First-principles data

formula, space group, case, measured, method, result
Ca3InO, "Pm-3m, cubic", at 6 GPa, -, r2SCAN meta-GGA, lattice constant a 4.715 Å; density 3.978 g/cm³; mean distance to the nearest neighbour 2.553 Å; shortest distance from In to its first shell of neighbours 3.334 Å; longest distance from In to its first shell of neighbours 3.334 Å; change in volume -8.840 %
Ti4PdAg, Cmmm, -, -, r2SCAN meta-GGA, lattice constant a 4.151 Å; lattice constant b 11.49 Å; lattice constant c 4.155 Å; density 6.797 g/cm³; mean distance to the nearest neighbour 2.809 Å
In2Ga3P3As2, "R3m, rhombohedral", -, -, r2SCAN meta-GGA, lattice constant a 4.039 Å; lattice constant c 49.75 Å; density 4.831 g/cm³; mean distance to the nearest neighbour 2.429 Å
V3Mo5, P4/mmm, -0.5% biaxial strain in the (001) plane, -, r2SCAN meta-GGA, lattice constant a 3.068 Å; lattice constant c 12.36 Å; density 9.026 g/cm³; mean distance to the nearest neighbour 2.658 Å; shortest distance from V to its first shell of neighbours 2.649 Å; longest distance from V to its first shell of neighbours 2.666 Å
Sn6STe5, "P-3m1, trigonal", at 4 GPa, -, r2SCAN meta-GGA, lattice constant a 4.329 Å; lattice constant c 21.19 Å; density 6.673 g/cm³; mean distance to the nearest neighbour 3.045 Å; shortest distance from Te to its first shell of neighbours 3.096 Å; longest distance from Te to its first shell of neighbours 3.100 Å
KCuSe, "P63/mmc, hexagonal", -, a = 4.18 Å, HSE06 hybrid DFT, lattice constant a 4.199 Å; lattice constant b 7.273 Å; lattice constant c 9.694 Å; density 4.075 g/cm³; mean distance to the nearest neighbour 2.759 Å; mean distance from Se to its 3 nearest neighbours 2.424 Å
VPdNi2Ge2, P4mm, at 10 GPa, -, r2SCAN meta-GGA, lattice constant a 3.519 Å; lattice constant c 6.131 Å; density 9.188 g/cm³; mean distance to the nearest neighbour 2.379 Å; shortest distance from Ni to its first shell of neighbours 2.341 Å; longest distance from Ni to its first shell of neighbours 2.799 Å
Ta2Ru, "P4/mmm, tetragonal", -, -, r2SCAN meta-GGA, lattice constant a 3.195 Å; lattice constant c 9.675 Å; density 15.57 g/cm³; mean distance to the nearest neighbour 2.762 Å